{"compound": "BaSrCaFeO5", "space_group": "Imm2", "system": "at 8 GPa", "method": "r²SCAN", "remark": "doubtful: the cell isn't fully relaxed", "V/N [Å3/atom]": 13.1}
{"compound": "chalcopyrite AgInTe2", "system": "under an applied pressure of 2 GPa", "expt.": "AgInTe2 (I-42d) at ambient pressure: volume 33.02 Å³/atom (diffraction)", "method": "rMS-RPBEl", "V/N [Å3/atom]": 32.7}
{"compound": "Ti3TaC", "space_group": "Pm-3m", "method": "PBEsol", "ΔHf [eV atom⁻¹]": -0.27}
{"compound": "LaTiBN", "space_group": "P4/nmm", "method": "r²SCAN", "net spin moment [μ_B/atom]": 0.38}
{"compound": "beta-MgAgSb", "method": "r²SCAN", "remark": "without LO-TO splitting", "highest Γ-point phonon frequency [cm^-1]": 208}
{"compound": "LiCu3TiTe4", "space_group": "P-43m", "system": "(111)-plane biaxial strain: +4.5%, cell clamped out of plane", "method": "HSEsol+SOC", "remark": "without LO-TO splitting", "highest Γ-point phonon frequency [cm^-1]": 295}
{"compound": "Cs3Ga3SbAs2H3", "space_group": "R3", "method": "PBEsol", "ΔHf [eV atom⁻¹]": -0.36}
{"compound": "Al3Ga2Sb2As3", "space_group": "Cm", "system": "(001)-plane biaxial strain: +1%, cell clamped out of plane", "method": "r²SCAN", "strain energy per atom [meV per atom]": 2.428, "⟨σ∥⟩ (tension positive) [GPa]": 1.510}